Formula  Symmetry  System  Theory  Remark  Result  experiment
hexagonal YTe  P6$_{3}$/mmc  -  PET-OMAD-S (machine-learned potential)  -  E$_{f}$ -1.39 eV/atom  -
rhombohedral Zr$_{3}$CN  R-3  uniaxial strain ∥ [0001]: -1.6%  r²SCAN  -  unit-cell parameter a 5.719 angstrom; c-axis length 15.72 angstrom; mass density 6.707 g cm⁻³; average nearest-neighbor distance ⟨d$_{NN}$⟩ 2.280 angstrom; shortest center-to-vertex distance in the N coordination polyhedron 2.279 angstrom; maximum distance from N to its first-shell neighbors 2.320 angstrom  -
wurtzite ZnSe  P6$_{3}$mc  uniaxial strain ∥ [0001]: +1.6%  MACE-MPA-0 (machine-learned potential)  -  E$_{strained}$ − E$_{unstrained}$ 1.785 meV per atom; applied uniaxial stress (σ > 0 for tension) 1.496 GPa  -
PbSn9  C2  -  PET-OMat-S (machine-learned potential)  -  Hill shear modulus 12.76 GPa; Young's modulus E in the Hill approximation 34.77 GPa  -
hexagonal GaN  P-6m2  -  HSEsol  -  calculated energy band gap 0.00 eV  GaN (wurtzite, P63mc): band gap = 3.4 eV (at Γ)
rhombohedral Zr$_{3}$NbO$_{8}$  R-3m  -  MACE-MPA-0 (machine-learned potential)  -  volume 11.2 Å3/atom  -
LiGaSe2  Pna21  -  WC  -  conduction-band effective mass 0.24 m0  -
C15 HfV$_{2}$  Fd-3m  -2% isotropic strain within the (001) plane  GGA-PBEsol  -  volume 15.6 Å3/atom  unstrained HfV2 (Fd-3m): volume = 16.54 Å³/atom (diffraction)
tetragonal InH$_{2}$F  P4/mmm  -  SCAN  -  E$_{f}$ -0.71 eV/atom  -
hexagonal MgZn$_{2}$O$_{3}$  P6$_{3}$mc  +2.4% uniaxial deformation along [1-100], cell otherwise fixed  GGA-PBEsol  -  average nearest-neighbor distance ⟨d$_{NN}$⟩ 1.990 angstrom; shortest center-to-vertex distance in the Zn coordination polyhedron 1.993 angstrom; maximum distance from Zn to its first-shell neighbors 2.000 angstrom  -
tetragonal Hf$_{2}$SiC  P4/mmm  -  r²SCAN  -  volume 15.8 Å3/atom  -
tetragonal Pt$_{2}$CuAl  P4/mmm  +0.5% isotropic strain within the (100) plane  EAM (force field)  -  volume 14.0 Å3/atom  -
orthorhombic FeNbO$_{4}$  Cmmm  NSP calculation  GGA-PBEsol  -  unit-cell parameter a 6.337 angstrom; length of lattice vector b 6.444 angstrom; c-axis length 2.977 angstrom; mass density 5.812 g cm⁻³; average nearest-neighbor distance ⟨d$_{NN}$⟩ 1.916 angstrom  -
Na6CTe  P-6m2  -  GGA-PBEsol  -  unit-cell parameter a 5.040 angstrom; c-axis length 9.101 angstrom; mass density 2.302 g cm⁻³; average nearest-neighbor distance ⟨d$_{NN}$⟩ 2.693 angstrom  -
rhombohedral Na$_{2}$NbNO$_{6}$  R32  -  GGA-PBEsol  doubtful  conduction-band effective mass 3.09 m0  -
MnP-type ZrTe  Pnma  +1% uniaxial deformation along [100], cell otherwise fixed  GGA-PBEsol  -  calculated energy band gap 0.00 eV  -
cubic PbTiO$_{3}$  Pm-3m  -  GGA-PBEsol  doubtful  calculated minimum vertical band gap 1.606 eV  -
WMo2VS8  Imm2  +2.25% shear strain between [001] and [010]  PBE+D3(BJ)  -  DOS near E$_{F}$ (about ±0.4 eV) 0.235 states/eV per atom; E$_{strained}$ − E$_{unstrained}$ 0.490 meV per atom; shear stress 0.400 GPa  -
Al4PAs3  Cm  -  SevenNet-l3i5 (machine-learned potential)  -  lowest optical-branch frequency at the BZ center (negative for an imaginary mode) 81.09 1/cm  -
monoclinic CaZnW$_{2}$O$_{8}$  P2  -  GGA-PBEsol  doubtful  conduction-band effective mass 2.96 m0  -
monoclinic SiO$_{2}$  C2  -  GGA-PBEsol  -  volume 17.4 Å3/atom  SiO2 (P3221): volume = 12.55 Å³/atom (diffraction)
Ni2SSe  P3m1  -  rev-vdW-DF2  -  E$_{f}$ -0.30 eV/atom  -
MgZn4O5  P3m1  -1% biaxial strain in the (0001) plane  GGA-PBEsol  -  volume 11.7 Å3/atom  -
B13C2  R-3m  -  PET-OMAD-S (machine-learned potential)  without LO-TO splitting  top zone-centre optical mode 1532 1/cm  -